| Compound | Space group | System | Method | Remark | Result | experiment |
|---|---|---|---|---|---|---|
| cubic TiSrO3 | Pm-3m, cubic | +4.5% (001) biaxial strain | PET-OMat-S (machine-learned potential) | - | cell volume per atom 13.1 Å³ per atom | unstrained TiSrO3 (Pm-3m): volume 11.85 Å³/atom (diffraction) |
| nickel sulfide Ni5S8 | C2/m, monoclinic | +2% (001) biaxial strain | DFT-PBE | - | lattice parameter a 10.33 Å; b 6.915 Å; unit-cell edge length c 7.637 Å; mass per unit volume 4.402 g/cm3; average nearest-neighbor distance 2.271 Å; shortest center-to-vertex distance in the Ni coordination polyhedron 2.214 Å | - |
| AgCd | Pm-3m | - | SevenNet-0 (machine-learned potential) | - | ΔHf -0.05 eV atom⁻¹ | formation enthalpy -10.9 kJ/mol (298 K) |
| tantalum molybdenum nitride TaMo5N6 | Cm, monoclinic | - | DFT (r2SCAN) | doubtful: it includes the strain energy of another functional's geometry | ΔHf -0.56 eV atom⁻¹ | - |
| CrB-type AlHf | - | - | LDA (VWN) | - | DOS within ~0.2 eV of EF 0.581 states/eV per atom; average Fermi velocity 4.579 10⁵ m/s | - |
| VTiCN | P4/mmm, tetragonal | - | AM05 | - | DOS within ~0.2 eV of EF 0.514 states/eV per atom; average Fermi velocity 4.890 10⁵ m/s | - |
| Hf4C3N | Pm-3m, cubic | +0.8% (001) biaxial strain | DFT-PBE | - | mass per unit volume 12.71 g/cm3; average nearest-neighbor distance 2.302 Å; shortest center-to-vertex distance in the Hf coordination polyhedron 2.302 Å; longest Hf–X distance (X = first-shell neighbor) 2.328 Å; relative change in the (001) interplanar spacing -0.310 % | - |
| tantalum niobium vanadium oxide Ta2NbVO10 | Pm, monoclinic | -1% (100) biaxial strain | DFT (r2SCAN) | - | cell volume per atom 13.3 Å³ per atom | - |
| Cs4P3Cl3 | Cm | - | DFT-PBEsol | - | lattice parameter a 9.911 Å; b 8.634 Å; unit-cell edge length c 9.389 Å; mass per unit volume 3.148 g/cm3; average nearest-neighbor distance 2.963 Å; β (conventional cell) 106.3 degrees | - |
| tantalum molybdenum nitride TaMo2N3 | P-6m2, hexagonal | - | DFT (LDA) | - | DOS within ~0.2 eV of EF 0.451 states/eV per atom | - |
| In2Cs2Br3F3 | R3m, rhombohedral | +3.6% biaxial strain parallel to (0001), zero out-of-plane strain | DFT-PBE | - | electron effective mass 0.65 m_e | - |
| TiSnSe4 | P3m1 | - | PBE+D3(BJ) | - | ΔHf -0.69 eV atom⁻¹ | - |
| Ag3In | Pm-3m | on the lattice of Cd3In | DFT-PBEsol | - | minimum optical phonon frequency ω_min at the Γ point (imaginary modes negative) 38.22 cm-1 | - |
| indium gallium aluminum oxide In2GaAlO6 | R3, rhombohedral | under 2 GPa pressure | RPBE | - | electron effective mass 0.24 m_e | - |
| high quartz (SiO2) | - | +2.4% biaxial strain parallel to (10-10), zero out-of-plane strain | HSE06@PBE | - | calculated lowest direct band-gap energy E_dir 7.469 eV | unstrained SiO2 (P42/mnm): optical gap 8.75 eV (single crystal, 290 K, optical absorption threshold) |
| copper bismuth sulfide Cu3BiS3 | P212121, orthorhombic | -2.4% (100) biaxial strain | DFT-PBE | - | calculated bandgap 0.45 eV | unstrained Cu3BiS3 (P212121): optical gap 1.4 eV (direct forbidden Tauc fit, optical absorption) |